First-principles data

According to rev-vdW-DF2, ZnSnSe2 (space group Imma) has a density of states N(E) averaged over approximately E_F ± 0.2 eV of 0.267 states/eV per atom.
At the PBEsol level, chalcopyrite copper gallium diselenide (+1% [001] uniaxial strain) (remark: doubtful: the gap is so narrow that the bands may be crossed or inverted) shows a calculated E_gap of 0.12 eV. As measured, unstrained CuGaSe2 (chalcopyrite, I-42d) has a band gap of 1.73 eV (low temperature).
At the PBEsol level, PbZrBa2O6 (space group I4/m) shows a softest optical mode frequency at q = 0 (negative if unstable) of 16.55 cm-1, an ε_∞ (isotropic average) of 5.288, a n_∞ (orientational average) of 2.300 and an optical birefringence (extraordinary minus ordinary) of 0.025.
According to PBE+U, Nb4Eu2Ba3O15 (space group P-3m1) has a magnetization M of 0.58 Bohr magnetons per atom.
At the RPBE level, MoW5N6 (space group P-6m2) (under 5 GPa pressure) shows a density of states N(E) averaged over approximately E_F ± 0.4 eV of 0.525 states/eV per atom.
At the PBE level, wurtzite indium antimonide (remark: doubtful) shows a c44 of 15.77 GPa, a Voigt-Reuss-Hill Poisson ratio ν_VRH of 0.288, an empirical Vickers hardness estimate of 2.777 GPa, an isotropic aggregate V_P of 3.375 km/s, a speed of sound (shear waves, polycrystal) of 1.842 km/s and a Debye temperature from elastic wave velocities of 184.8 K. In experiments on InSb (F-43m), the Knoop hardness is 2.2 GPa, the longitudinal speed of sound is 3.59 km/s (293 K) and the transverse speed of sound is 1.91 km/s (293 K). In experiments on InSb (sphalerite, F-43m), the Poisson's ratio is 0.27. In experiments on InSb (zincblende, F-43m), the Debye temperature is 204 K (250 K, calorimetric, specific heat).
At the LDA level, Ga2InAlO6 (space group R3) (remark: doubtful) shows a harmonic mean of the directional hole effective masses of 1.610 mₑ.
At the PW91 level, CoZrGeSi (space group Pm) (remark: doubtful: it includes the strain energy of another functional's geometry) shows an E_form of -0.36 eV atom⁻¹.
At the MACE-MPA-0+D3(BJ) (machine-learned potential) level, Al3Sc4N7 (space group R-3m) (-2% isotropic strain within the (0001) plane) shows a volume per atom of 9.6 Å³/atom.
At the PBE level, SiSn (space group P-6m2) shows an E_form of 0.15 eV atom⁻¹.
At the PET-OMAD-S+D3(BJ) (machine-learned potential) level, In6As3SbP2 (space group P31m) (-2% [0001] uniaxial strain) shows a volume per atom of 27.0 Å³/atom.
According to GFN1-xTB (tight binding), a sheet of WS2 has a harmonic mean of the directional hole effective masses of 0.667 mₑ and an average two-dimensional elastic modulus E_2D of 112.7 N/m.
According to HSE06, an isolated sheet of Sb2STe2 (isotropic in-plane strain of +1.5%) (remark: doubtful) has an ionization potential (IP) of 5.18 eV.
According to PBE+D3(BJ), Al3P2As (space group P3m1) has an E_form of -0.52 eV atom⁻¹.
According to LDA, an isolated sheet of molybdenum diselenide (cell parameters taken from MoS2) has a CBM depth below vacuum of 4.05 eV.
At the PBE level, marcasite-type OsP2 (space group Pnnm) (-0.8% uniaxial strain along [010]) shows a calculated E_gap of 0.75 eV. As measured, OsP2 (Pnnm) has an optical gap of 1.2 eV (at 300 K, by optical reflectance, on a polycrystal).
According to PBE, Li2FeTe2 (space group P-4m2) (+1% biaxial strain in the (001) plane, other dimensions held) (remark: not the ground state) has a near-E_F spin polarization of -98.65 %, a maximum site-projected spin moment of 3.341 μB, an E_strain of 1.126 meV/atom and an average in-plane stress (σ_xx + σ_yy)/2 (tensile > 0) of 0.589 GPa.
At the PBE level, V3Ta2CN4 (space group P3m1) shows a volume per atom of 9.8 Å³/atom.
At the PBE level, WC-type tungsten mononitride (+2.4% isotropic strain within the (0001) plane) shows a calculated E_gap of 0.00 eV.
At the LDA level, Pt3SSe5 (space group R3) (+3% isotropic strain within the (0001) plane) shows a calculated E_gap of 0.00 eV.
According to LDA, WTaO4 (space group Cmmm) (under 5 GPa pressure) has a density of states N(E) averaged over approximately E_F ± 0.2 eV of 0.449 states/eV per atom.
At the PET-OMat-S (machine-learned potential) level, Sc3In2Al3N8 (space group Cm) shows a volume per atom of 10.9 Å³/atom.
At the r2SCAN level, PtFe2Ru (space group P4/mmm) (remark: doubtful: it includes the strain energy of another functional's geometry) shows an E_form of -0.09 eV atom⁻¹.
At the PBEsol level, ZrHfSe4 (space group P-4m2) shows an E_form of -1.07 eV atom⁻¹.
According to LDA, rock salt indium nitride has an isotropic aggregate V_P of 6.239 km/s, a speed of sound (shear waves, polycrystal) of 3.568 km/s and a Debye temperature from elastic wave velocities of 510.0 K. When InN (P63mc) is measured, the Debye temperature is 660 K (298 K).
At the r2SCAN level, FeNiP2Br2 (space group Pm) (remark: doubtful: it relaxed to a cell whose proportions differ from the given one's by over 8%) shows a density of states N(E) averaged over approximately E_F ± 0.2 eV of 0.520 states/eV per atom.
At the PBEsol level, HfSiO (space group P4/nmm) shows a D_calc of 9.696 g/cm3, a mean nearest-neighbour distance of 2.206 Å, an a of 3.263 Å, a c of 7.159 Å and a ⟨d_NN⟩ (O site, 5-fold coordination) of 2.336 Å.
At the GW (G0W0@PBE) level, GeSiO4 (space group Cmmm) (+1.5% biaxial strain parallel to (001), zero out-of-plane strain) shows a calculated E_gap of 4.53 eV.
At the MACE-MPA-0 (machine-learned potential) level, Al8SrBa (space group Cmmm) shows a volume per atom of 22.9 Å³/atom.
At the PET-MAD-S 1.6 (machine-learned potential) level, GaIn3Sb4 (space group R3m) shows a softest optical mode frequency at q = 0 (negative if unstable) of 19.75 cm-1.
At the PBEsol level, NbW3Ta2C6 (space group Cm) shows an E_form of -0.22 eV atom⁻¹.
According to PET-OMAD-S (machine-learned potential), AgCuO (space group Cmme) has a volume per atom of 14.8 Å³/atom.